First-principles data

compound	symmetry	case	method	remark	result	observed
Hf4Fe3Pt	Pmmm	spins ferromagnetic	PBEsol	-	density of electronic states g(E) within roughly 0.4 eV on either side of the Fermi level 0.699 states/eV per atom; spin polarisation in the vicinity of the Fermi level 28.96 %; maximum local spin moment 0.853 μ_B	-
Mn<sub>8</sub>Co<sub>10</sub>NiPd	I4/mmm	+2.4% (001) biaxial strain, out-of-plane dimension fixed	r2SCAN	-	calculated band gap E<sub>g</sub> 0.00 eV	-
TiAl3-type Pd<sub>3</sub>In	I4/mmm	-	LDA	-	density of electronic states g(E) within roughly 0.2 eV on either side of the Fermi level 0.450 states/eV per atom; average electron speed at the Fermi level 5.831 10⁵ m/s	-
Na<sub>2</sub>AlH<sub>5</sub>	P4/mmm	-	r2SCAN0	-	calculated lowest direct band-gap energy E<sub>dir</sub> 4.288 eV	-
Cs<sub>2</sub>LiBiI<sub>6</sub>	Fm-3m	-	PET-OMAD-S (machine-learned potential)	-	enthalpy of formation -1.20 eV atom⁻¹	-
AlAsSiS	P3m1	under biaxial strain of +0.5% in the (0001) plane	optB88-vdW	-	electron band mass 0.57 m0	-
InS	F-43m	under 1.5 GPa	PBEsol	-	atomic volume 28.6 Å^3/atom	InS (Pnnm) at ambient pressure: volume 23.29 Å³/atom (diffraction)
BaAgCuSe<sub>2</sub>	Cmme	-	HSE12+SOC	doubtful: the cell is unstable against strain in DFT	VRH shear modulus G 17.31 GPa; E<sub>Hill</sub> 46.19 GPa; Poisson's ratio (Hill) 0.334; polycrystalline P-wave velocity 3.326 km s⁻¹; polycrystalline transverse sound velocity 1.659 km s⁻¹; θ<sub>D</sub> from elastic constants 190.4 K	-
TiSHI	R3m	-	r2SCAN+D3(BJ)	-	enthalpy of formation -0.97 eV atom⁻¹	-
CrMnO2F2	Cmmm	-	rVV10	without LO-TO splitting	maximum zone-center phonon frequency (no LO-TO splitting) 638 cm-1	-
ordered SnSe<sub>0.5</sub>Te<sub>0.5</sub>	Cm	-	rev-vdW-DF2	doubtful: the gap is so narrow that the bands may be inverted	electron band mass 0.18 m0	-
MoPtSe<sub>2</sub>Te<sub>2</sub>	P-3m1	-	rVV10	-	c<sub>44</sub> 18.63 GPa; Poisson's ratio (Hill) 0.267	-
C14H24N2NiO15P4	C2/c	+2% biaxial strain in the (001) plane, other dimensions held	r2SCAN+rVV10	-	avg. NN distance r<sub>NN</sub> 1.170 Å; minimum distance from N to its nearest neighbors 1.333 Å; longest center-to-vertex distance in the N coordination polyhedron 1.349 Å	-
Li<sub>3</sub>PSSe<sub>3</sub>	Cm	-	PET-OMAD-S (machine-learned potential)	without LO-TO splitting	maximum zone-center phonon frequency (no LO-TO splitting) 509 cm-1	-
Pb<sub>2</sub>NaCuS<sub>2</sub>F<sub>2</sub>	P-4m2	-	HSE12	-	calculated lowest direct band-gap energy E<sub>dir</sub> 2.527 eV	-
Cu<sub>8</sub>Ru	I4/mmm	-	HSE06	-	c<sub>33</sub> 176.6 GPa; c<sub>44</sub> 70.73 GPa; Poisson's ratio (Hill) 0.359; polycrystalline P-wave velocity 4.692 km s⁻¹; polycrystalline transverse sound velocity 2.201 km s⁻¹; θ<sub>D</sub> from elastic constants 320.7 K	-